Calculated properties

perovskite-type RbNbO₃ (space group Amm2)
functional: DFT-PBEsol
volumetric mass density: 5.595 g/cm³
nearest-neighbor distance averaged over all atoms: 2.081 Å
lattice parameter a: 3.985 Å
unit-cell edge length b: 5.793 Å
lattice parameter c: 5.820 Å
mean bond length between the Rb site and its 12 nearest neighbours: 2.877 Å
measured: a = 3.994, b = 5.822, c = 5.865 Å (orthorhombic perovskite, single crystal, 293 K, single-crystal XRD, on the paper's own axes)

EuAu2Sn (space group Fm-3m), -2.4% biaxial strain in the (110) plane
functional: DFT-PBEsol
volumetric mass density: 12.95 g/cm³
nearest-neighbor distance averaged over all atoms: 2.955 Å
d_min(Eu–first shell): 3.004 Å
longest Eu–X distance (X = first-shell neighbor): 3.050 Å
relative change in the (110) interplanar spacing: 2.982 %

trigonal Co₃Ni₄Si₄ (space group P3m1)
functional: DFT-PBEsol
volumetric mass density: 7.174 g/cm³
nearest-neighbor distance averaged over all atoms: 2.280 Å
lattice parameter a: 3.815 Å
lattice parameter c: 9.623 Å
mean first-shell distance ⟨R⟩ for the Si site: 2.428 Å

tetragonal La₂MnAlO₆ (space group P4/mmm)
functional: DFT-PBEsol
volumetric mass density: 6.848 g/cm³
nearest-neighbor distance averaged over all atoms: 2.050 Å
lattice parameter a: 3.819 Å
lattice parameter c: 7.578 Å
mean bond length between the Mn site and its 6 nearest neighbours: 1.916 Å

tetragonal YGaAl₂N₄ (space group P4̄2m)
functional: DFT-PBEsol
volumetric mass density: 4.505 g/cm³
nearest-neighbor distance averaged over all atoms: 1.970 Å
lattice parameter a: 4.601 Å
lattice parameter c: 4.678 Å
mean bond length between the Y site and its 4 nearest neighbours: 2.172 Å

MoN (space group I4/mmm)
functional: PBE+D3(BJ)
volumetric mass density: 7.968 g/cm³
nearest-neighbor distance averaged over all atoms: 2.074 Å
lattice parameter a: 2.840 Å
lattice parameter c: 11.36 Å
shortest Mo–X distance (X any atom): 2.074 Å
measured: MoN (hexagonal): density = 9.18 g/cm³ (theoretical (full) density)

orthorhombic BSb (space group Fmm2)
functional: rev-vdW-DF2
volumetric mass density: 4.788 g/cm³
nearest-neighbor distance averaged over all atoms: 2.149 Å
lattice parameter a: 3.750 Å
lattice parameter c: 6.445 Å
mean bond length between the Sb site and its 3 nearest neighbours: 2.157 Å

orthorhombic InAuO (space group Cmme), at 9 GPa
functional: DFT-PBEsol
volumetric mass density: 10.75 g/cm³
nearest-neighbor distance averaged over all atoms: 2.086 Å
mean bond length between the Au site and its 2 nearest neighbours: 2.010 Å

orthorhombic Sn₃HfF₁₀ (space group Pmmm)
functional: DFT-PBE
volumetric mass density: 6.130 g/cm³
nearest-neighbor distance averaged over all atoms: 2.332 Å
lattice parameter a: 3.774 Å
unit-cell edge length b: 6.880 Å
lattice parameter c: 7.559 Å
mean first-shell distance ⟨R⟩ for the Sn site: 2.714 Å

orthorhombic ZrSi₃O₈ (space group C222)
functional: DFT-PBE
volumetric mass density: 4.110 g/cm³
nearest-neighbor distance averaged over all atoms: 1.818 Å
lattice parameter a: 5.156 Å
unit-cell edge length b: 9.163 Å
lattice parameter c: 5.191 Å
mean bond length between the Si site and its 6 nearest neighbours: 1.830 Å

WO2 (space group Pa-3)
functional: DFT-PBEsol
volumetric mass density: 11.80 g/cm³
nearest-neighbor distance averaged over all atoms: 2.026 Å
lattice parameter a: 4.953 Å
mean bond length between the W site and its 6 nearest neighbours: 2.026 Å
measured: WO2 (P21/c): density = 11.05 g/cm³

Ga3AlN4 (space group P-43m), -2% biaxial strain in the (001) plane
functional: DFT-PBEsol
volumetric mass density: 5.553 g/cm³
nearest-neighbor distance averaged over all atoms: 1.903 Å
d_min(Ga–first shell): 1.935 Å
longest Ga–X distance (X = first-shell neighbor): 1.936 Å
relative change in the (001) interplanar spacing: 2.114 %

orthorhombic KCaBr₂I (space group Pmma)
functional: DFT-PBE
volumetric mass density: 2.988 g/cm³
nearest-neighbor distance averaged over all atoms: 3.025 Å
lattice parameter a: 8.427 Å
unit-cell edge length b: 5.684 Å
lattice parameter c: 8.488 Å
mean bond length between the K site and its 11 nearest neighbours: 4.089 Å

CsAgMgSe2 (space group P-4m2)
functional: DFT-PBEsol
volumetric mass density: 4.634 g/cm³
nearest-neighbor distance averaged over all atoms: 2.882 Å
lattice parameter a: 4.620 Å
lattice parameter c: 7.100 Å
mean bond length between the Ag site and its 8 nearest neighbours: 3.219 Å

tetragonal SmAlGe (space group I4₁md)
functional: DFT (LDA)
volumetric mass density: 6.497 g/cm³
nearest-neighbor distance averaged over all atoms: 2.675 Å
lattice parameter a: 4.182 Å
lattice parameter c: 14.61 Å
mean bond length between the Sm site and its 12 nearest neighbours: 3.202 Å
measured: a = 4.193, c = 14.573 Å (LaPtSi-type tetragonal, 300 K, powder XRD)

Au2O2Se (space group I4/mmm)
functional: DFT-PBEsol
volumetric mass density: 11.85 g/cm³
nearest-neighbor distance averaged over all atoms: 2.357 Å
lattice parameter a: 3.676 Å
lattice parameter c: 10.47 Å
mean bond length between the Au site and its 4 nearest neighbours: 2.208 Å

tetragonal Ca₂CdZnSe₄ (space group P4/mmm)
functional: DFT-PBE
volumetric mass density: 4.883 g/cm³
nearest-neighbor distance averaged over all atoms: 2.897 Å
lattice parameter a: 5.794 Å
lattice parameter c: 5.812 Å
mean bond length between the Se site and its 6 nearest neighbours: 2.900 Å

ZnMnSb2 (space group P4/nmm)
functional: DFT-PBEsol
remark: not the ground state
volumetric mass density: 7.360 g/cm³
nearest-neighbor distance averaged over all atoms: 2.734 Å
lattice parameter a: 4.147 Å
lattice parameter c: 9.545 Å
mean bond length between the Zn site and its 12 nearest neighbours: 3.086 Å

rhombohedral BaCdF₄ (space group R3̄m)
functional: DFT-PBEsol
volumetric mass density: 5.596 g/cm³
nearest-neighbor distance averaged over all atoms: 2.381 Å
lattice parameter a: 4.125 Å
mean bond length between the Cd site and its 8 nearest neighbours: 2.412 Å

hexagonal AuPd (space group P6₃/mmc)
functional: DFT-PBEsol
volumetric mass density: 13.56 g/cm³
nearest-neighbor distance averaged over all atoms: 2.662 Å
lattice parameter a: 3.942 Å
lattice parameter c: 5.525 Å
mean bond length between the Pd site and its 6 nearest neighbours: 2.662 Å

orthorhombic CoNiSi₂ (space group Pmc2₁)
functional: DFT-r2SCAN
volumetric mass density: 6.179 g/cm³
nearest-neighbor distance averaged over all atoms: 2.258 Å
lattice parameter a: 3.142 Å
unit-cell edge length b: 5.758 Å
lattice parameter c: 5.162 Å
mean first-shell distance ⟨R⟩ for the Si site: 2.358 Å

L12 Fe3Ga (space group Pm-3m), -2.4% uniaxial strain along [001]
functional: DFT-PBE
volumetric mass density: 8.079 g/cm³
nearest-neighbor distance averaged over all atoms: 2.569 Å
d_min(Ga–first shell): 2.569 Å
longest Ga–X distance (X = first-shell neighbor): 2.614 Å
average strain perpendicular to the loading direction: 1.124 %

GeCO4 (space group Cc)
functional: DFT-PBEsol
volumetric mass density: 3.721 g/cm³
nearest-neighbor distance averaged over all atoms: 1.448 Å
lattice parameter a: 7.976 Å
unit-cell edge length b: 4.441 Å
lattice parameter c: 8.166 Å
cell angle beta (conventional cell): 113.5 °

tetragonal Zn₂SeS (space group P4̄m2)
functional: DFT-r2SCAN
volumetric mass density: 4.763 g/cm³
nearest-neighbor distance averaged over all atoms: 2.372 Å
lattice parameter a: 3.906 Å
lattice parameter c: 5.526 Å
mean bond length between the Zn site and its 4 nearest neighbours: 2.393 Å